Calculated properties

In2Ba3O4S2 [I4/mmm], (101) surface plane, thickness t = 4.2 Å
functional: HSE
E_vac − E_VBM: 5.48 eV

Sb6SeTe8 [C2/m], sheet, 2 layers
functional: rev-vdW-DF2
E_vac − E_VBM: 4.93 eV

ordered Ga0.2Al0.8N [I-4], (100) surface plane, thickness t = 13.9 Å
functional: GGA-PBEsol
E_vac − E_VBM: 5.71 eV

SnPb4Se2Te3 [C2/m], (010) surface plane, thickness t = 4.4 Å
functional: HSE
E_vac − E_VBM: 5.10 eV

post-perovskite calcium metastannate, (110) surface plane, thickness t = 6.0 Å
functional: HSE
E_vac − E_VBM: 6.17 eV
lab value: CaSnO3 (Pnma): ionisation energy = 8.305 eV (film, 12 nm, in situ UPS)

silver lead manganese chloride Ag2PbMnCl6 [R-3], (11-20) surface plane, thickness t = 13.3 Å
functional: HSE
E_vac − E_VBM: 7.31 eV

CdZnS2 [Pna21], (010) surface, 11.9 Å film
functional: WC
E_vac − E_VBM: 6.13 eV

lead tin telluride PbSn2Te3 [Immm], (010) surface plane, thickness t = 15.9 Å
functional: r²SCAN
E_vac − E_VBM: 4.32 eV

ordered Ga0.4Al0.6As0.2Sb0.8 [Cm], (010) surface plane, thickness t = 4.3 Å
functional: DFT-LDA
E_vac − E_VBM: 5.29 eV

Al2GaPSb2 [Imm2], (100) surface plane, thickness t = 8.4 Å
functional: GGA-PBEsol
E_vac − E_VBM: 5.08 eV

InSnSbTe4 [R3m], 2D form, 2L
functional: rev-vdW-DF2
remark: doubtful
E_vac − E_VBM: 5.37 eV

AuAsO4 [I-4], (100) surface, 15.1 Å film
functional: GGA-PBEsol
E_vac − E_VBM: 7.82 eV

RhAsP [P21], (100) surface plane, thickness t = 16.2 Å
functional: HSE
E_vac − E_VBM: 5.43 eV

Zr3Se4Te2, S_Te in a sheet, with 16.7% sulfur
functional: TASK
E_vac − E_VBM: 5.43 eV

barium silicofluoride [R-3m], (11-20) surface plane, thickness t = 10.8 Å
functional: HSE
E_vac − E_VBM: 10.31 eV

Eu2CN2Cl2 [C2/m], (100) surface plane, thickness t = 9.4 Å
functional: PBEsol+SOC
E_vac − E_VBM: 1.66 eV

WSTe, 2D form
functional: HISS
E_vac − E_VBM: 5.46 eV

ordered Ga0.6Al0.4As0.6Sb0.4 [Cm], (010) surface plane, thickness t = 8.3 Å
functional: HSE
E_vac − E_VBM: 5.31 eV

yttrium tin telluride Y2SnTe4 [C2/m], (001) surface plane, thickness t = 20.3 Å
functional: r2SCAN+D3(BJ)-ATM
E_vac − E_VBM: 5.18 eV

calcium silver nitride Ca2AgN [Cmcm], (110) surface plane, thickness t = 10.4 Å
functional: r²SCAN
E_vac − E_VBM: 2.52 eV

cesium silver gold telluride Cs2AgAuTe2 [P-6m2], (11-20) surface plane, thickness t = 9.5 Å
functional: HSE
E_vac − E_VBM: 4.52 eV

ordered In0.5Ga0.5P [R-3m], (11-20) surface plane, thickness t = 9.9 Å
functional: HISS+SOC
E_vac − E_VBM: 5.38 eV

YHBrI [P63mc], 2D form, 2L
functional: mTASK
remark: doubtful
E_vac − E_VBM: 6.32 eV

calcium lead bromide CaPb2Br6, S_Br (next to 3 Pb) in a sheet, substituted fraction x = 1/18
functional: DFT-LDA
E_vac − E_VBM: 6.73 eV

titanium(II) chloride, Zr_Ti in a sheet, substituted fraction x = 1/12
functional: GGA-PBEsol
E_vac − E_VBM: 4.16 eV

TlNO2 [P3121], (10-10) surface, 6.4 Å film
functional: GGA-PBEsol
E_vac − E_VBM: 5.16 eV

AgInP2Se6 [P-31c], sheet, 4 layers
functional: r2SCAN+rVV10
E_vac − E_VBM: 5.67 eV

AlIn2N2As [Imm2], (100) surface plane, thickness t = 9.2 Å
functional: SOGGA
E_vac − E_VBM: 5.04 eV

ordered SnS1.6Se0.4 [C2/m], 2D form, 2L
functional: rVV10
E_vac − E_VBM: 6.37 eV

AsP, 2D form
functional: r²SCAN
E_vac − E_VBM: 6.01 eV

ordered BaSe0.5Te0.5 [P4/mmm], (110) surface plane, thickness t = 6.8 Å
functional: r²SCAN
E_vac − E_VBM: 4.53 eV

AgSbSe [Pnma], (010) surface plane, thickness t = 6.4 Å
functional: r²SCAN
E_vac − E_VBM: 5.11 eV